DFT results

WVN$_{2}$ (R-3m, no. 166) | GGA-PBE (remark: doubtful) | length of lattice vector a 2.857 Å | cell length c 16.21 Å | ρ 11.43 g/cm³ | average nearest-neighbour interatomic distance 2.109 Å | shortest N nearest-neighbour distance 2.086 Å | longest center-to-vertex distance in the N coordination polyhedron 2.179 Å
AlGa$_{2}$PAs$_{2}$ (P3m1, no. 156) | GGA-PBEsol | length of lattice vector a 3.957 Å | cell length c 9.694 Å | ρ 4.386 g/cm³ | average nearest-neighbour interatomic distance 2.407 Å
MnP-type NiGe, (001) in-plane biaxial strain of +2% | GGA-PBEsol | length of lattice vector a 5.427 Å | lattice constant b 3.508 Å | cell length c 5.603 Å | ρ 8.178 g/cm³ | average nearest-neighbour interatomic distance 2.337 Å | shortest Ni nearest-neighbour distance 2.337 Å; vs measured: NiGe (Pnma): a = 5.381, b = 3.428, c = 5.811 Å (on the paper's own axes)
B8 FeO, under uniaxial strain of +4.5% in the [11-20] direction | GGA-PBE | length of lattice vector a 2.851 Å | cell length c 5.398 Å | ρ 6.103 g/cm³ | average nearest-neighbour interatomic distance 2.134 Å | shortest Fe nearest-neighbour distance 2.133 Å | longest center-to-vertex distance in the Fe coordination polyhedron 2.155 Å; vs measured: unstrained FeO (cubic, Fm-3m): density = 6 g/cm³ (298 K)
WO3 (P4/ncc), at 8 GPa | r2SCAN meta-GGA | length of lattice vector a 5.111 Å | cell length c 7.742 Å | ρ 7.615 g/cm³ | average nearest-neighbour interatomic distance 1.824 Å | minimum nearest-neighbour distance for W 1.759 Å; vs measured: WO3 (P4/ncc) at ambient pressure: a = 5.288, c = 7.863 Å (diffraction); WO3 (monoclinic, P21/c) at ambient pressure: density = 7.2 g/cm³
Li$_{2}$K$_{2}$TeSe$_{3}$ (P3m1, no. 156), P = 0.5 GPa | GGA-PBE | length of lattice vector a 4.842 Å | cell length c 11.36 Å | ρ 3.288 g/cm³ | average nearest-neighbour interatomic distance 2.834 Å | mean K-site bond distance (CN = 6) 3.197 Å
Ti$_{2}$AlCuO$_{6}$ (R3, no. 146), (0001) in-plane biaxial strain of +2.4% | r2SCAN meta-GGA | length of lattice vector a 5.134 Å | cell length c 13.23 Å | ρ 4.654 g/cm³ | average nearest-neighbour interatomic distance 1.920 Å | shortest Al nearest-neighbour distance 1.908 Å | longest center-to-vertex distance in the Al coordination polyhedron 1.993 Å
NbTaC$_{2}$ (P-6m2, no. 187), ordered P-6m2 structure with 100% unlike-atom pairs | GGA-PBE | length of lattice vector a 3.721 Å | cell length c 13.23 Å | ρ 9.352 g/cm³ | average nearest-neighbour interatomic distance 2.149 Å
h-BN, P = 1 GPa | rev-vdW-DF2 | length of lattice vector a 2.508 Å | cell length c 6.390 Å | ρ 2.369 g/cm³ | average nearest-neighbour interatomic distance 1.448 Å | shortest B nearest-neighbour distance 1.448 Å | longest center-to-vertex distance in the B coordination polyhedron 1.448 Å; vs measured: BN (hexagonal (h-BN), P63/mmc) at ambient pressure: a = 2.504, c = 6.66 Å; BN (hexagonal, P63/mmc) at ambient pressure: density = 2.2 g/cm³
SnVS$_{2}$Se$_{2}$ (P3m1, no. 156) | PBE+D3(BJ) | length of lattice vector a 3.555 Å | cell length c 11.54 Å | ρ 5.150 g/cm³ | average nearest-neighbour interatomic distance 2.521 Å | shortest Se nearest-neighbour distance 2.560 Å | longest center-to-vertex distance in the Se coordination polyhedron 2.652 Å
Ge6SSe2Te3 (C2/m) | GGA-PBE | length of lattice vector a 7.114 Å | lattice constant b 12.32 Å | cell length c 7.086 Å | ρ 5.724 g/cm³ | average nearest-neighbour interatomic distance 2.838 Å | β (conventional cell) 109.5 deg
TaVO5 (Pnma), -1.2% biaxial strain in the (001) plane | r2SCAN meta-GGA | length of lattice vector a 11.77 Å | lattice constant b 5.493 Å | cell length c 7.086 Å | ρ 4.521 g/cm³ | average nearest-neighbour interatomic distance 1.758 Å | shortest V nearest-neighbour distance 1.691 Å; vs measured: TaVO5 (Pnma): a = 11.86, b = 5.516, c = 6.928 Å (diffraction, on the paper's own axes)
Ni$_{3}$Pt$_{2}$Fe$_{3}$ (Pmmm, no. 47), (010) in-plane biaxial strain of -1% | GGA-PBEsol | length of lattice vector a 3.596 Å | lattice constant b 3.703 Å | cell length c 7.158 Å | ρ 12.78 g/cm³ | average nearest-neighbour interatomic distance 2.535 Å | shortest Pt nearest-neighbour distance 2.530 Å
Ti$_{2}$CN (Pmmn, no. 59), under uniaxial strain of +1.6% in the [100] direction | GGA-PBEsol | length of lattice vector a 3.052 Å | lattice constant b 4.234 Å | cell length c 5.999 Å | ρ 5.217 g/cm³ | average nearest-neighbour interatomic distance 2.117 Å | shortest N nearest-neighbour distance 2.117 Å
Ti$_{3}$SrBa$_{2}$O$_{9}$ (Cmmm, no. 65), P = 5 GPa | r2SCAN meta-GGA | length of lattice vector a 5.570 Å | lattice constant b 16.69 Å | cell length c 3.935 Å | ρ 5.900 g/cm³ | average nearest-neighbour interatomic distance 2.124 Å
Nb$_{2}$HfSr$_{3}$O$_{9}$ (Cmmm, no. 65), P = 2 GPa | DFT-LDA | length of lattice vector a 5.660 Å | lattice constant b 16.97 Å | cell length c 3.999 Å | ρ 6.668 g/cm³ | average nearest-neighbour interatomic distance 2.156 Å | mean Nb-site bond distance (CN = 6) 1.991 Å
SnNiCuAg (Pmm2, no. 25) | GGA-PBEsol | length of lattice vector a 4.389 Å | lattice constant b 5.397 Å | cell length c 4.988 Å | ρ 9.805 g/cm³ | average nearest-neighbour interatomic distance 2.640 Å
9R Li, under uniaxial strain of +2% in the [0001] direction | GGA-PBEsol | length of lattice vector a 3.026 Å | cell length c 23.05 Å | ρ 0.567 g/cm³ | average nearest-neighbour interatomic distance 3.026 Å | shortest Li nearest-neighbour distance 3.026 Å | longest center-to-vertex distance in the Li coordination polyhedron 3.101 Å; vs measured: unstrained Li (9-layer polytype, R-3m): a = 3.101, c = 22.765 Å (polycrystal, 20 K, neutron powder diffraction by Berliner et al.); unstrained Li (bc cubic, Im-3m): density = 0.534 g/cm³ (293 K)
Ti$_{4}$HfS$_{3}$Se$_{7}$ (P3m1, no. 156), (0001) in-plane biaxial strain of -1.2% | r2SCAN+D3(BJ) | length of lattice vector a 3.503 Å | cell length c 30.02 Å | ρ 5.304 g/cm³ | average nearest-neighbour interatomic distance 2.509 Å | shortest Ti nearest-neighbour distance 2.415 Å | longest center-to-vertex distance in the Ti coordination polyhedron 2.563 Å
Al$_{4}$Cu$_{3}$Ni (Pmmm, no. 47) | GGA-PBEsol | length of lattice vector a 2.893 Å | lattice constant b 4.175 Å | cell length c 8.321 Å | ρ 5.904 g/cm³ | average nearest-neighbour interatomic distance 2.510 Å | shortest Al nearest-neighbour distance 2.477 Å
Ta$_{2}$NiCa$_{3}$O$_{9}$ (P-3m1, no. 164) | PBE+U | length of lattice vector a 5.616 Å | cell length c 6.930 Å
Co$_{3}$RhRu$_{4}$ (Pmm2, no. 25), (001) in-plane biaxial strain of -1% | GGA-PBEsol | length of lattice vector a 2.609 Å | lattice constant b 4.073 Å | cell length c 9.091 Å | ρ 11.76 g/cm³ | average nearest-neighbour interatomic distance 2.527 Å | shortest Co nearest-neighbour distance 2.506 Å
PtTiS$_{4}$ (P2/m, no. 10) | rev-vdW-DF2 | length of lattice vector a 5.598 Å | lattice constant b 3.493 Å | cell length c 5.807 Å | ρ 5.431 g/cm³ | average nearest-neighbour interatomic distance 2.417 Å | β (conventional cell) 91.64 deg
CoFeB$_{2}$ (Pmc2$_{1}$, no. 26) | GGA-PBE | length of lattice vector a 3.009 Å | lattice constant b 3.954 Å | cell length c 5.315 Å | ρ 7.164 g/cm³ | average nearest-neighbour interatomic distance 1.962 Å